Within r²SCAN, CO2 in I-42d is found to have a volume of 7.6 Å³/atom. In the lab, CO2 (Pa-3) shows a volume of 14.82 Å³/atom (150 K, diffraction).
Au5Li in No. 216 was studied in r²SCAN, where its volume equals 18.9 Å³/atom.
Al2GaN3 in No. 156 (-3% biaxial strain in the (0001) plane, other dimensions held) was studied in DFT-LDA, where its calculated band gap equals 2.84 eV. In the lab, Al2GaN3 (alloy, P63mc) shows a band gap of 4.87 eV (film, optical transmittance and reflectance).
B2 ruthenium monoaluminide in No. 221 (-3% biaxial strain in the (001) plane) was studied in GGA-PBEsol, where its density equals 8.317 g/cm³, its mean distance to the nearest neighbour equals 2.553 Å, its shortest distance from Al to its first shell of neighbours equals 2.553 Å, its longest distance from Al to its first shell of neighbours equals 2.553 Å and its strain normal to the (001) plane equals 3.095 %. Measurements on unstrained RuAl (CsCl type (B2), Pm-3m) find a density of 7.87 g/cm³ (theoretical density).
Within MS2, calcite calcium carbonate in No. 167 is found to have a mean electron mass of 1.68 m_e.
Pt2AgTi in No. 187 (on the lattice of TiAgAl2) was studied in vdW-DF2, where its density of states within about 0.2 eV of the Fermi level equals 0.793 states/eV per atom, its mean Fermi velocity equals 4.397 10⁵ m/s, its spin polarisation near the Fermi level equals -11.19 % and its largest spin moment on one atom equals 0.381 μB.
rhombohedral barium metatitanate was studied in GGA-PBE (remark: doubtful), where its hole mass (harmonic mean over directions) equals 1.224 m_e.
Na2O in Fm-3m was studied in GW (G0W0 from PBEsol), where its calculated smallest direct gap equals 3.751 eV.
Within GGA-PBEsol, CuAu-ordered InGaSb2 in P-4m2 (remark: without LO-TO splitting) is found to have a top optical phonon of 202 cm-1.
Within GFN1-xTB (tight binding), ordered Ge0.25Si0.75 in No. 156 (-1.6% biaxial strain in the (0001) plane) is found to have a hole mass (harmonic mean over directions) of 0.328 m_e, an energy relative to the unstrained cell of 6.691 meV/atom and a mean in-plane stress, positive in tension of -3.029 GPa.
WC-type molybdenum monocarbide (+0.75% uniaxial strain along [11-20]) was studied in GGA-PBEsol, where its lattice constant c equals 2.803 Å, its density equals 8.788 g/cm³, its mean distance to the nearest neighbour equals 2.180 Å, its shortest distance from C to its first shell of neighbours equals 2.180 Å, its longest distance from C to its first shell of neighbours equals 2.185 Å and its mean transverse strain equals -0.166 %. In the lab, unstrained MoC (γ, WC type, P-6m2) shows a = 2.9, c = 2.82 Å (phase in sintered diamond-Mo composite, X-ray diffraction). In the lab, unstrained MoC (γ, hexagonal, P-6m2) shows a density of 8.65 g/cm³.
Within GGA-PBEsol, A15 Ta3Sb is found to have a volume of 18.0 Å³/atom. Experimentally, it has a volume of 18.24 Å³/atom (diffraction).